Simulation summary

crystal  symmetry  system  method  remark  work function φ [eV]  measured
GaS  -  Ge replacing Ga in a sheet, 1 out of 18  PBE  -  4.04  -
MoW<sub>2</sub>Si<sub>6</sub>(001) surface  C222, orthorhombic  13.3 Å thick film  LDA  -  4.39  -
TaTiSi<sub>2</sub>(100) surface  Immm, orthorhombic  3.6 Å thick film  PBE  -  3.66  -
ordered In<sub>0.5</sub>Ga<sub>0.5</sub>Sb(010) surface  Cm, monoclinic  8.7 Å thick film  PBE  -  4.29  -
CdGePAs(11-20) surface  R3m, rhombohedral  6.2 Å thick film  LDA  -  5.20  -
InPd<sub>2</sub>Lu<sub>2</sub>  -  slab cut parallel to the (100) plane, thickness ≈ 8 Å, indices referred to the ordered cell, La substituted for the outermost Lu  LDA  -  2.87  -
MoSe2  P21/m  sheet, 4 layers  LDA  -  5.37  MoSe2 (hexagonal monolayer, P63/mmc): work function = 4.27 eV (monolayer, 300 K, UPS secondary electron onset)
NiPt<sub>5</sub>Si<sub>3</sub>(010) surface  Amm2, orthorhombic  22.5 Å thick film  PBEsol  -  5.21  -
Co<sub>3</sub>Fe(001) surface  C2/c, monoclinic  8.1 Å thick film  AM05  -  4.89  -
TaGe2  P6222  (0001) surface, 4.5 Å film  r²SCAN  -  4.23  -
NiCaGeH(100) surface  P4/nmm, tetragonal  7.9 Å thick film  PBEsol  -  3.31  -
Nb2W2Mo  C2/m  (100) surface, 19.4 Å film  LDA  -  3.89  -
Ta<sub>2</sub>HfC<sub>3</sub>(110) surface  I4/mmm, tetragonal  6.7 Å thick film  PBEsol  -  3.34  -
HfSi<sub>2</sub>(100) surface  Fddd, orthorhombic  3.8 Å thick film  PBE  -  3.71  HfSi2 (Cmcm): work function = 4.51 eV (298 K)
CdI2-type TiTe<sub>2</sub>  -  2D sheet, 5-layer-thick film  r²SCAN  -  4.97  TiTe2 (1T-CdI2 type, P-3m1): work function = 5.5 eV ((001) face, very-low-energy electron diffraction)
graphite (C)  P6<sub>3</sub>/mmc, hexagonal  2D sheet, 3-layer-thick film  rVV10  doubtful  4.33  C (graphene monolayer, P63/mmc): work function = 4.4 eV (monolayer, UPS)
GeSSe  P2/m, monoclinic  2D sheet, 4-layer-thick film  PBEsol  -  5.71  -
HfSn2  P6222  (0001) surface, 12.6 Å film  r²SCAN  -  4.02  -
InBi  P4/nmm  (100) surface, 7.3 Å film  PBEsol  -  4.04  -
AgAu<sub>5</sub>  -  slab cut parallel to the (110) plane, t<sub>film</sub> ≈ 8 Å, surface ∥ parent {210}_cubic, outermost Au → Pt  LDA  -  5.56  -
CuNiTi(110) surface  I4mm, tetragonal  6.5 Å thick film  PBE  -  4.23  -
SnTiSSe<sub>3</sub>  Cm, monoclinic  2D sheet, 3-layer-thick film  LDA  -  5.94  -
Bi<sub>2</sub>Ca(001) surface  Cmcm, orthorhombic  6.8 Å thick film  PBEsol  -  3.95  -
NiSi<sub>2</sub>  -  slab cut parallel to the (111) plane, ~9 Å thick, outermost Si replaced by Cu  PBE  -  4.22  -
Ni<sub>3</sub>Pd<sub>2</sub>(001) surface  C2/m, monoclinic  10.9 Å thick film  PBE  -  4.84  -
CrPSe<sub>4</sub>  C2/m, monoclinic  2D sheet, 1-layer slab  LDA  -  5.25  -
C16 RhZr<sub>2</sub>(101) surface  -  4.2 Å thick film  r²SCAN+SOC  -  3.61  -
Sc<sub>2</sub>Y<sub>2</sub>Si<sub>3</sub>(11-20) surface  P-6m2, hexagonal  7.1 Å thick film  PBE  -  3.35  -
CuAuHf<sub>4</sub>(100) surface  C2/m, monoclinic  11.4 Å thick film  revPBE  -  3.28  -
SnZrSe<sub>4</sub>  -  2D sheet  PBE  -  5.90  -
CoRh(11-20) surface  P-6m2, hexagonal  9.2 Å thick film  PBEsol  -  4.59  -
NbMoSe4  Cm  sheet, 1 layer  vdW-DF-cx  -  5.59  -